Calculated properties

Crystal, Symmetry, Case, expt., Theory, Remark, Result
orthorhombic La3TaO7, Cmmm, "(001) biaxial strain, ε = -1%", -, DFT-PBE, doubtful, mean electron mass 0.92 m_e
YInGa2O6, R3, -, -, MACE-MPA-0 (machine-learned potential), -, volume 11.7 Å³/atom
VWN2, Imm2, -2% uniaxial strain along [100], -, DFT-r2SCAN, -, lattice constant a 2.761 Å; lattice constant b 5.523 Å; lattice constant c 4.883 Å; density 11.72 g/cm³; mean distance to the nearest neighbour 2.116 Å; shortest distance from N to its first shell of neighbours 2.115 Å
low cristobalite (SiO2), -, uniaxially strained by -1.2% along [100], "SiO2 (amorphous): electron mass = 0.5 m_e (film, tunnelling effective mass, thermally grown thin oxide, Fowler-Nordheim tunnelling)", DFT-r2SCAN, -, mean electron mass 0.53 m_e
hexagonal TiReS2Te2, P-6m2, -, -, MS2, -, density of states within about 0.2 eV of the Fermi level 0.654 states/eV per atom; spin polarisation near the Fermi level 34.34 %; largest spin moment on one atom 0.466 μB
rhombohedral InGaNAs, R3m, -, -, SevenNet-0 (machine-learned potential), -, volume 19.7 Å³/atom
hexagonal Ru9Rh, P-6m2, "(0001) biaxial strain, ε = -1.2%", -, DFT-r2SCAN, -, lattice constant a 2.674 Å; lattice constant c 21.54 Å; density 12.61 g/cm³; mean distance to the nearest neighbour 2.637 Å; shortest distance from Ru to its first shell of neighbours 2.619 Å; longest distance from Ru to its first shell of neighbours 2.686 Å
sinoite (Si2N2O), -, -, -, DFT-HSE06, -, calculated band gap 6.56 eV
rhombohedral BaTiO3, R3m, -, volume = 12.84 Å³/atom (diffraction), DFT-PBEsol, -, volume 12.8 Å³/atom
GaIn2AsSb2, Imm2, -, -, DFT-PBEsol, -, density 5.637 g/cm³; mean distance to the nearest neighbour 2.612 Å; lattice constant a 4.404 Å; lattice constant b 13.27 Å; lattice constant c 6.226 Å; mean distance from the In site to its 4 nearest neighbours 2.761 Å
alpha-Sn, Fd-3m, -, "C11 = 69 GPa (semiconducting form), C12 = 33 GPa (inelastic neutron scattering data), C44 = 36.2 GPa (inelastic neutron scattering); Sn (beta (white tin), I41/amd): Poisson's ratio = 0.33; Sn (body-centred tetragonal, I41/amd): Young's modulus = 55 GPa; Sn (β, I41/amd): shear modulus = 18 GPa", GFN1-xTB (tight binding), -, shear modulus (Hill average) 17.70 GPa; Young's modulus (Hill average) 48.24 GPa; elastic constant C11 74.46 GPa; elastic constant C12 50.86 GPa; elastic constant C44 23.21 GPa; Poisson's ratio (Hill average) 0.363
Ga4TeSe2S, P3m1, -1.5% biaxial strain in the (0001) plane, -, PBE+D3(BJ), -, strain normal to the (0001) plane 1.010 %
rhombohedral Sc2InAlO6, R3, "R3-ordered, unlike-pair fraction 54%", -, DFT (LDA), -, density 5.044 g/cm³; mean distance to the nearest neighbour 1.970 Å; lattice constant a 5.197 Å; lattice constant c 27.67 Å
rhombohedral PbSnO3, R32, -, PbSnO3 (Fd-3m): volume = 15.39 Å³/atom (diffraction), DFT-PBE, -, volume 15.3 Å³/atom
monoclinic ordered Ge0.5Si0.5O2, P21/c, -, -, RPBE, -, hole mass (harmonic mean over directions) 1.282 m_e
tetragonal MgLaLuO4, I4mm, -, -, MS2, doubtful, hole mass (harmonic mean over directions) 2.786 m_e
orthorhombic SnGeSeTe, Pmn21, -, -, GW (G0W0 from PBE), -, calculated band gap 0.38 eV
β-CuSe, -, -, "formation enthalpy = -36.8 kJ/mol (β, 298 K)", PBE+D3(BJ), -, energy of formation -0.07 eV/atom
GeSb2Se4, -, nanosheet, -, HSE06@PBE, doubtful, ionization energy 5.86 eV
cubic perovskite SrFeO3, Pm-3m, spins alternating (110) planes, "SrFeO3 (perovskite, Pm-3m): density = 5.488 g/cm³ (from unit-cell volume)", DFT-PBEsol, -, density 5.754 g/cm³; mean distance to the nearest neighbour 2.061 Å
cubic Ru7Pt, Im-3m, -, -, DFT (LDA), -, calculated band gap 0.00 eV
tetragonal GePb3, P-4m2, -, -, DFT-PBE, -, volume 38.5 Å³/atom
orthorhombic NaCoO2, Pmmn, -, -, DFT-PBE, -, density of states within about 0.2 eV of the Fermi level 0.739 states/eV per atom; spin polarisation near the Fermi level -67.28 %
orthorhombic Ta2O5, Cmmm, uniaxially strained by +1% along [010], -, PET-OMAD-S (machine-learned potential), -, lowest optical phonon at the zone centre (negative if imaginary) 30.38 cm⁻¹
trigonal InSbCl3I3, P3, fixed BiSbCl3I3 cell, -, PBEsol+D3(BJ), -, calculated band gap 2.03 eV
YAlO3, C2/m, -, -, HSE06@PBE, -, calculated smallest direct gap 5.817 eV
orthorhombic CaBaHf2O6, Amm2, fixed CaPbHf2O6 cell, -, DFT-r2SCAN, doubtful, hole mass (harmonic mean over directions) 1.451 m_e
tetragonal ordered InP0.5As0.5, P-4m2, shear strain of +3.6% between the [110] and [001] directions, -, RPBE, -, calculated band gap 0.00 eV
trigonal ordered In0.5Ga0.5P, P3m1, -, -, DFT-PBEsol, -, density 4.508 g/cm³; mean distance to the nearest neighbour 2.406 Å; lattice constant a 3.987 Å; lattice constant c 6.594 Å; mean distance from the P site to its 4 nearest neighbours 2.454 Å
tetragonal NaScO2, I41/amd, -, -, DFT-PBEsol, -, energy of formation -2.86 eV/atom
Mg2HgSeTe2, I-4m2, "+3.6% biaxial strain in the (001) plane, other dimensions held", -, DFT-PBE, -, "energy relative to the unstrained cell 20.03 meV/atom; mean in-plane stress, positive in tension 2.578 GPa"
wurtzite CdS, P63mc, -, band gap = 2.4 eV (greenockite), DFT-HSE06, -, calculated smallest direct gap 1.958 eV